DFT results

crystal; symmetry; system; theory; remark; ionisation energy [eV]; expt.
Ca4AsSbO; I4mm; (100) surface, 4.6 Å film; DFT-PBEsol; -; 2.7; -
magnesium lead sulfide MgPbS₂; Pmmn, no. 59; (010) surface plane, 14.2 Å film; DFT-PBE; -; 4.7; -
MgGeAs₂; I4̄2d, no. 122; (110) surface plane, 6.3 Å film; DFT-PBEsol; -; 5.1; -
wurtzite MgTe; P6₃mc, no. 186; (101̄0) surface plane, 16.0 Å film; DFT (LDA); -; 6.0; -
Pb₃Se₂Te; P2₁/m, no. 11; (010) surface plane, 6.6 Å film; HSE06@PBE; -; 4.8; -
CsCl-type CsI; Pm3̄m, no. 221; (110) surface plane, 6.4 Å film; PBE+D3(BJ); -; 5.0; CsI (Pm-3m): ionisation energy = 6.4 eV (photoemission threshold)
tin sulfide SnS₂; Fd3̄m, no. 227; (001) surface plane, 13.2 Å film; TPSS; -; 6.0; SnS2 (2H polytype, hexagonal layered, P-3m1): ionisation energy = 6.44 eV (single crystal, (001) face, 300 K, XPS valence band and secondary electron cut-off)
ilmenite-type ZnTiO₃; R3̄, no. 148; (0001) surface plane, 9.4 Å film; DFT-PBE; -; 6.4; -
magnesium aluminum antimonide Mg₄AlSb; R3̄m, no. 166; (112̄0) surface plane, 4.7 Å film; PBEsol+D3(BJ); -; 3.8; -
GeTiO₃; R3̄, no. 148; freestanding sheet, 2 layers; vdW-DF-cx; -; 5.5; -
SnSi₂Ge₃; Imm2, no. 44; (010) surface plane, 12.1 Å film, hydrogen-capped; PBE0@PBE; -; 4.8; -
m-HfO₂; -; (001) surface plane, 10.5 Å film; RPBE; -; 6.9; -
SnPtSe4; C2/m; sheet, 1 layer; vdW-DF-cx; -; 5.6; -
aluminum chloride AlCl₃; -; freestanding sheet; HSE06@PBE; -; 8.9; -
Hg2ZnTe3; Imm2; (010) surface, 6.7 Å film; DFT (LDA); -; 5.1; -
Ga₂AlP₂As; P3m1, no. 156; (112̄0) surface plane, 7.8 Å film; DFT-PBEsol; -; 5.4; -
ordered GeS₀.₂Te₀.₈; Cm, no. 8; (010) surface plane, 8.1 Å film; DFT (LDA); -; 4.8; -
CdHgSSe; R3m, no. 160; (112̄0) surface plane, 8.5 Å film; SCAN; -; 5.8; -
1T-SnSSe; -; freestanding sheet, 1 layer; DFT-r2SCAN; doubtful; 6.3; -
3R-MoSe2; R3m; sheet, 2 layers; DFT (LDA); doubtful; 5.2; -
ZnGeN2; R3m; (11-20) surface, 4.8 Å film; PBE+D3; -; 5.5; -
marcasite-type RuAs₂; -; (010) surface plane, 15.4 Å film; DFT-PBE; -; 4.9; -
Ag2Se; Cmcm; (100) surface, 4.5 Å film; RPBE; -; 5.1; -
niobium oxide Nb₂O₅; Pmmn, no. 59; (100) surface plane, 9.5 Å film; RPBE; -; 6.1; Nb2O5 (phase not stated): ionisation energy = 7.79 eV
CsCl-type KI; -; (110) surface plane, 12.3 Å film; PBEsol+D3; -; 5.1; KI (Fm-3m): ionisation energy = 7.3 eV (photoemission threshold)
MgSnSTe; R3m, no. 160; (112̄0) surface plane, 10.1 Å film; DFT-PBE; -; 4.4; -
cubic diamond (C); -; (110) surface plane, 5.0 Å film, hydrogen-capped; DFT-r2SCAN; -; 3.6; -
barium sulfide Ba₂S₃; I4₁md, no. 109; (110) surface plane, 4.2 Å film; optB88-vdW; -; 4.3; -
ordered Mg₀.₅Zn₀.₅Te; R3m, no. 160; (112̄0) surface plane, 6.6 Å film; HSE06@PBE; -; 5.9; -
WS2; -; neutral S-on-W antisite in a sheet, 36-atom cell; DFT-HSE06; -; 5.6; -
chalcopyrite CuGaSe₂; I4̄2d, no. 122; (110) surface plane, 8.0 Å film; DFT-PBE; -; 5.1; -
chalcopyrite AgGaS2; I-42d; (110) surface, 6.1 Å film; HSE06@PBE; -; 6.8; -